Crystal; Symmetry; System; experiment; Functional; Remark; Result
CLYC (Cs₂LiYCl₆); -; -; -; HSE06, on the structure from r2SCAN+rVV10; -; HSE06 electronic dielectric constant 2.82
Tl6PdO3; P-31m; -; -; HSE06; -; magnetic moment per atom 0.0 μB per atom
Pd₄ZnAl₃; Im-3m; wavelength: 633, thickness: 10; -; PBEsol; -; "C* value in CIELAB colour space 40; α_sol (flat surface) 26 %; visible light transmittance of a film 10 nm thick 67 %; photon-energy span of the hyperbolic band 0.00 eV; difference in %R between polarizations (λ = 633 nm) 0 points"
Cs₂NaAlBr₆; Fm-3m; -; -; r2SCAN+U; -; average volume per atom 32 Å³/atom
SnGeCl4; Amm2; -; -; DD-r2SCANH with spin-orbit coupling; -; calculated energy band gap 2.2 eV
Bi₂O₂ICl; P4mm; -; -; r2SCAN+rVV10; or more; largest principal effective mass of holes 50 m_0
SrRuPF; P4/nmm; -; -; phonons alone in r2SCAN, at 300 K; -; mean free path of conduction electrons at 300 K with the r2SCAN meta-GGA 16.4 nm
NaPoI; P4/nmm; wavelength: 633, thickness: 10; -; PBE, from the optical spectrum; -; free-carrier plasma frequency ωp 5.04 eV
argutite (GeO₂); -; -; electronic permittivity 4.1 (in the basal plane); r2SCAN; -; "electronic contribution to the dielectric constant 4.05; wavenumber of the lowest optical phonon at the Γ point 172 1/cm; highest optical phonon frequency for q → 0 including the nonanalytic term 843 1/cm; mean polar phonon frequency 349 1/cm"
BeB₂; Cmcm; -; BeB2 (hexagonal, P6/mmm): density 2.42 g/cm³ (theoretical density); r2SCAN; -; "theoretical density 2.21 g/cm^3; energy above the convex hull of competing phases -41 meV atom⁻¹; crystal binding energy relative to isolated atoms 5.50 eV/atom; density of states at the Fermi level 0.08 per eV per atom"
TbThPbBi; F-43m; -; -; r2SCAN+rVV10; -; E_f -0.5 eV/atom
LiPtH₂; R-3m; -; -; PBEsol; -; magnetic moment per atom 0.0 μB per atom
Sr₄NiAu; Pmc2₁; wavelength: 633, thickness: 10; -; PBEsol, from the optical spectrum; -; free-carrier plasma frequency ωp 2.45 eV
InAlSi₂Te₆; R3; -; -; r2SCAN+rVV10; -; "largest principal effective mass of holes 1.65 m_0; VB1–VB2 splitting at the VBM 0.40 eV; closest approach in energy of the next band to the lowest conduction band in the vicinity of the CBM 0.60 eV; closest approach in energy of the top valence band to the next lower band around the VBM 0.00 eV; electron Fermi surface complexity factor 7.9"
Sr₃BeO₄; R-3c; -; -; DD-r2SCANH with spin-orbit coupling; -; minimum direct energy gap less the fundamental gap with the dielectric-dependent hybrid DD-r²SCANH 0.00 eV
Li₂MgAl₂; R-3m; -; -; PBEsol; -; E_f -0.1 eV/atom
ZnBeI₄; I-4; temperature: 300, bands: hse06, carriers: holes, doping: 19; -; derived from HSE06 and from r2SCAN's bands fitted to HSE06's (with spin-orbit coupling); -; calculated band gap including spin-orbit coupling 3.96 eV
CaSnS₂; P4/mmm; -; -; r2SCAN with spin-orbit coupling; -; E_inv (r2SCAN, negative for inverted bands) -0.34 eV
Mg₃Br₅F; P31m; -; -; HSE06; -; calculated energy band gap 5.3 eV
Na₇P₅O₁₆; P1; -; -; r2SCAN+rVV10; -; static k value 6
CaMgGe; Pnma; -; -; HSE06; -; calculated energy band gap 0.3 eV
KB₃N₃F; P-6; -; -; r2SCAN; -; E_f -1.7 eV/atom
Ga₃Si₅P₂; Pmma; -; -; PBEsol, at 300 K with vibrations; -; V(300 K) from PBEsol including phonons 20.52 Å³/atom
TlMg₂SbTe₄; R-3m; -; -; r2SCAN+rVV10; -; magnetic moment per atom 0.0 μB per atom